Simulation summary

* tetragonal rutile VO2, +0.75% biaxial strain in the (110) plane: HSE net magnetization 0.33 μB per atom
* Mn-Fe-Zn compound MnFeZn4 [P4/mmm]: PBEsol+SOC net magnetization 0.80 μB per atom
* LiFeF4 [Cmmm], +1.6% uniaxial strain along [100]: GGA-PBEsol net magnetization 0.00 μB per atom
* hexagonal MnCoGe: HSE net magnetization 1.59 μB per atom; vs expt.: saturation moment per atom = 0.9267 μB (hexagonal Ni2In-type, literature measurement)
* Cu2SiO4 [I-42d], +0.8% biaxial strain in the (001) plane: WC net magnetization 0.11 μB per atom
* Pb2MnO2Cl2 [I4/mmm]: rVV10 net magnetization 0.67 μB per atom
* MnS2 (manganese sulfide) [R-3m], +2.4% biaxial strain in the (0001) plane: r²SCAN+rVV10 net magnetization 1.00 μB per atom
* Rb2MnI4 (rubidium manganese iodide) [I4/mmm], -0.75% biaxial strain in the (001) plane: DFT-LDA net magnetization 0.00 μB per atom
* NiZnSn2O6 (nickel zinc tin oxide) [R3]: r²SCAN net magnetization 0.20 μB per atom
* L12 CrPd3, -1.5% uniaxial strain along [001]: HSE net magnetization 0.08 μB per atom
* Tl4IrO4 (thallium iridium oxide) [C2/m]: optB86b-vdW net magnetization 0.29 μB per atom
* Zr-V-Al compound Zr2VAl3 [R-3m], +2.4% uniaxial strain along [0001]: HSE net magnetization 0.29 μB per atom